{"formula": "HfZr2TaS8", "case": "Y substituting for Zr (site 1 of 2) in a sheet, 1 in 4", "xc": "PBEsol", "lattice constant a [Å]": 6.233, "lattice constant b [Å]": 7.168, "height between the outermost atoms [Å]": 3.008, "mean distance from the doped site to its 6 nearest neighbours [Å]": 2.671, "change in area per atom [%]": 3.156}
{"formula": "PtRhO4", "sg": "#65", "case": "indium replacing rhodium, site fraction 1/4", "xc": "PBEsol", "lattice constant a [Å]": 6.389, "lattice constant b [Å]": 6.442, "lattice constant c [Å]": 3.162, "mean distance from the doped site to its 6 nearest neighbours [Å]": 2.078, "change in volume per atom [%]": 2.917}
{"formula": "YVO4", "sg": "I41/amd", "experimental value": "a = 7.105, c = 6.29 Å (wakefieldite), density 4.22 g/cm³ (298 K)", "xc": "PBEsol", "lattice constant a [Å]": 7.099, "lattice constant c [Å]": 6.234, "density [g/cm³]": 4.310, "mean distance to the nearest neighbour [Å]": 1.804, "mean distance from Y to its 8 nearest neighbours [Å]": 2.349}
{"formula": "beta-MoSi2", "sg": "P6222", "case": "Ta substituting for Mo, 1 in 9", "xc": "PBE", "lattice constant a [Å]": 4.644, "lattice constant c [Å]": 6.588, "mean distance from the doped site to its 10 nearest neighbours [Å]": 2.652, "change in volume per atom [%]": 0.922}
{"formula": "CoFeSi", "sg": "#164", "case": "gallium replacing iron (site 2 of 2), with 8.33% gallium and -1.2% equibiaxial strain parallel to (0001) in the ordered crystal's frame", "xc": "PBE", "lattice constant a [Å]": 3.898}
{"formula": "rocksalt TaC", "experimental value": "a = 4.455 Å, density 14.48 g/cm³ (theoretical (fully dense))", "xc": "PBE", "lattice constant a [Å]": 4.476, "density [g/cm³]": 14.29, "mean distance to the nearest neighbour [Å]": 2.238, "mean distance from C to its 6 nearest neighbours [Å]": 2.238}
{"formula": "Ni2MnMg3", "sg": "#227", "case": "chromium replacing manganese, site fraction 1/4", "xc": "PBEsol", "lattice constant a [Å]": 11.33, "mean distance from the doped site to its 6 nearest neighbours [Å]": 2.411, "change in volume per atom [%]": 0.057}
{"formula": "WNb3Si8", "sg": "#71", "xc": "PBE", "lattice constant a [Å]": 4.623, "lattice constant b [Å]": 8.146, "lattice constant c [Å]": 9.250, "density [g/cm³]": 6.553, "mean distance to the nearest neighbour [Å]": 2.667, "shortest distance between two atoms [Å]": 2.654}
{"formula": "Ge2SiC", "sg": "#31", "xc": "r2SCAN", "lattice constant a [Å]": 3.105, "lattice constant b [Å]": 8.010, "lattice constant c [Å]": 4.862, "density [g/cm³]": 5.090, "mean distance to the nearest neighbour [Å]": 2.069, "mean distance from Ge to its nearest neighbour [Å]": 2.270}
{"formula": "Mo4S3Se5", "sg": "#156", "case": "phosphorus replacing selenium (site 5 of 5), 20% P-doped", "xc": "r²SCAN+D3(BJ)", "lattice constant a [Å]": 3.250, "lattice constant c [Å]": 24.89, "mean distance from the doped site to its 3 nearest neighbours [Å]": 2.408, "change in volume per atom [%]": -2.435}
{"formula": "2H-WSe2", "case": "bromine replacing selenium, site fraction 1/16", "xc": "rVV10", "lattice constant a [Å]": 3.348, "lattice constant c [Å]": 13.20, "mean distance from the doped site to its 3 nearest neighbours [Å]": 2.690, "change in volume per atom [%]": -0.102}
{"formula": "GaIn2AsSb2", "sg": "#156", "case": "zinc replacing indium (next to 3 As and 1 Sb), site fraction 1/8", "xc": "PBE", "lattice constant a [Å]": 4.437, "lattice constant c [Å]": 11.01, "mean distance from the doped site to its 4 nearest neighbours [Å]": 2.592, "change in volume per atom [%]": -2.334}
{"formula": "CoNaCl3", "sg": "#63", "case": "lead replacing sodium, site fraction 1/6", "xc": "PBEsol", "lattice constant a [Å]": 3.611, "lattice constant c [Å]": 8.960, "mean distance from the doped site to its 8 nearest neighbours [Å]": 2.944, "change in volume per atom [%]": 1.300}
{"formula": "Ge", "sg": "#206", "case": "gallium on a lattice site, site fraction 1/32", "xc": "LDA", "lattice constant a [Å]": 6.878, "mean distance from the doped site to its 4 nearest neighbours [Å]": 2.456, "change in volume per atom [%]": -0.316}
{"formula": "Ba2ZrTiO6", "sg": "P4/mmm", "xc": "PBE", "lattice constant a [Å]": 5.823, "lattice constant c [Å]": 4.155, "density [g/cm³]": 6.009, "mean distance to the nearest neighbour [Å]": 2.203, "mean distance from Ba to its 12 nearest neighbours [Å]": 2.921}
{"formula": "In3AlP4", "sg": "#215", "xc": "r2SCAN", "lattice constant a [Å]": 5.791}